gamma-glycine (C2H5NO2) (P31), at 2 GPa by r²SCAN+D3(BJ) => electron effective mass 2.07 electron masses
C4 Hf2 Sc1 V1 (P2/m, monoclinic), (010) biaxial strain, ε = -3% by r²SCAN => longest distance from C to its first shell of neighbours 2.303 Å, strain normal to the (010) plane 1.625 %
InCuAl2O4 (P-6m2) by MACE-MPA-0 (machine-learned potential) => elastic constant C44 43.76 GPa, Poisson's ratio (Hill average) 0.275, longitudinal speed of sound in a polycrystal 6.749 km/s, transverse speed of sound in a polycrystal 3.759 km/s, elastic Debye temperature 553.1 K
Cd4 Hg1 O5 (C2/m, monoclinic) by r²SCAN => theoretical band gap 0.00 eV
Li3 N1 (P6/mmm, hexagonal) by LDA => volume 10.8 Å³ per atom; vs observed: volume 11.36 Å³/atom (diffraction)
BaSrZn2 (R3m) by HSE06 => formation energy -0.17 eV per atom
Ru2CoAl3 (Cmmm) by SevenNet-0 (machine-learned potential) => formation energy -0.68 eV per atom
Al1 Ni1 (R3̄m, rhombohedral) by r²SCAN-L => theoretical band gap 0.00 eV; vs observed: Al1 Ni1 (CsCl structure, Pm-3m): band gap 0 eV (metallic, no gap)
Ba4 Ca1 O5 (I4/m, tetragonal) by B3LYP+SOC => theoretical band gap 3.94 eV
In1 Mg1 Sb1 (R3m, rhombohedral), (0001) biaxial strain, ε = -2.4% by r²SCAN => volume 27.0 Å³ per atom
HfCoGe2 (P4/nmm) by SevenNet-0 (machine-learned potential) => lowest optical phonon at the zone centre (negative if imaginary) 72.11 cm⁻¹
Cs2 Mg1 Se3 Si1 Te1 (Cm, monoclinic) by PET-OMat-S (machine-learned potential) (remark: without LO-TO splitting) => highest zone-center phonon 390 cm⁻¹